(111) vacancy-ordered double perovskite rubidium hexabromostannate surface, 6.1 Å thick by r2SCAN meta-GGA -> specific surface energy 0.1 J/m²
(100) BiCuSeO surface (space group P4/nmm), 5.8 Å thick by DFT-LDA -> ⟨d$_{NN}$⟩ 2.277 angstrom, vertical distance between the film's topmost and bottommost nuclei 4.246 angstrom, smallest interatomic separation 2.140 angstrom
hafnium zirconium titanium nitride (Hf$_{2}$ZrTiN$_{4}$) (space group P2/m), substitutional niobium impurity at the titanium site, 1/4 substitution by PET-OMAD-S (machine-learned potential) -> ΔE$_{sub}$ 1.3 eV
Pt$_{2}$GeSi (space group Pmc2$_{1}$), substitutional antimony impurity at the silicon site, +1% biaxial strain in the (001) plane (indexed on the ordered cell), 25% Sb doping by DFT-LDA -> electronic DOS in a window of about ±0.4 eV centered on the Fermi energy 0.296 states/eV per atom
cobalt nickel boride (CoNiB) (space group Fmmm) by MACE-MPA-0 (machine-learned potential) -> average volume per atom 9 Å3/atom
Sr$_{8}$H$_{8}$Br$_{7}$Cl (space group C2/m), middle pair by r2SCAN meta-GGA -> closest separation of the Cl atom pair 5.727 angstrom
Ta$_{2}$O$_{5}$ (tantalum pentoxide) (space group Cmmm), (010) facet, 13.1 Å thick by DFT (PBE) -> ionization potential 5.6 eV
Ta3Nb3C4N2 (space group C2) by PET-OMat-S (machine-learned potential) -> isotropic shear modulus μ (Hill approximation) 144.6 GPa, aggregate Young's modulus Y (VRH) 369.1 GPa, maximum phonon frequency at Γ (simulation cell) 750.9 cm^-1, energy of mixing ΔE$_{mix}$ (reference states: TaNbN$_{2}$ and TaNbC$_{2}$, both in space group C2) -27.53 meV atom⁻¹, ν$_{H}$ 0.276, longitudinal wave speed c$_{L}$ in a polycrystal 6.740 km s⁻¹
WMoSi4 (space group Fddd), Cr substituting for Mo, 1 in 4 by DFT (PBEsol) -> electronic DOS in a window of about ±0.4 eV centered on the Fermi energy 0.138 states/eV per atom
hafnium zirconium oxide (HfZr$_{3}$O$_{8}$) (space group Immm), substitutional vanadium impurity at the zirconium site (site 1 of 2), 1/6 substitution by DFT (PBE) -> total spin moment per cell 1 μB, maximum spin magnetic moment on a single atom 0.832 μB
ScAlO$_{3}$ (scandium aluminate) (space group R32), substitutional zinc impurity at the aluminum site, 1/8 substitution by DFT-LDA -> total spin moment per cell 1 μB, maximum spin magnetic moment on a single atom 0.129 μB
(111) AuCu3-type YSn$_{3}$ surface, 8.1 Å thick by PW91 (remark: doubtful: it includes the strain energy of another functional's geometry) -> specific surface energy 0.4 J/m²
SnGe$_{3}$Se$_{4}$ (space group P2$_{1}$/m), 2D sheet, layer count 1 by HSE06 hybrid DFT -> calculated band gap E$_{g}$ 1.5 eV
Zr2N (space group P42/mnm) by PET-MAD-S 1.6 (machine-learned potential) -> average volume per atom 16 Å3/atom
titanium iron boride (TiFeB$_{2}$) (space group Pmn2$_{1}$) by PET-OMat-S (machine-learned potential) (remark: not the ground state; without LO-TO splitting) -> ω$_{max}$(Γ) 803 cm^-1
SiGe (space group Cmc21) by GFN1-xTB (tight binding) -> average volume per atom 23 Å3/atom
Hf2VSe6 (space group C2/m) by vdW-DF -> calculated band gap E$_{g}$ 0.0 eV
Al$_{3}$GaTeSeS$_{2}$ (space group P1) by DFT-LDA -> average volume per atom 25 Å3/atom
copper silver iodide (CuAg$_{3}$I$_{4}$) (space group P$\bar{4}$3m) by WC -> average volume per atom 32 Å3/atom
Hf$_{3}$Zr$_{3}$N$_{4}$O$_{6}$ (space group Cm), neutral vacancy on the oxygen sublattice (site 2 of 6), 32-atom cell, μ$_{i}$ = μ$_{i}$(pure element) by r2SCAN meta-GGA (remark: doubtful) -> defect formation energy 6.9 eV
magnesium tin arsenide (MgSnAs$_{2}$) (space group R3m), (11$\bar{2}$0) facet, 4.3 Å thick by vdW-DF-cx (remark: doubtful: it includes the strain energy of another functional's geometry) -> specific surface energy 0.6 J/m²
ferroelectric orthorhombic zirconia by DFT (PBEsol) -> a 5.257 angstrom, lattice constant b 5.051 angstrom, c-axis lattice parameter 5.071 angstrom, density 6.078 g/cm3, ⟨d$_{NN}$⟩ 2.066 angstrom, smallest interatomic separation 2.035 angstrom; vs measured: a = 5.26, b = 5.068, c = 5.077 Å (diffraction, on the paper's own axes); ZrO2 (phase not stated): density = 5.76 g/cm³
niobium tin sulfide (NbSnS$_{4}$) (space group P2/m), neutral tin self-interstitial, periodic cell with 24 atoms by r²SCAN+D3(BJ)-ATM -> electronic DOS in a window of about ±0.4 eV centered on the Fermi energy 0.314 states/eV per atom
In$_{2}$Ga$_{2}$PAs$_{2}$Sb (space group Pmm2) by DFT (PBEsol) -> average volume per atom 26 Å3/atom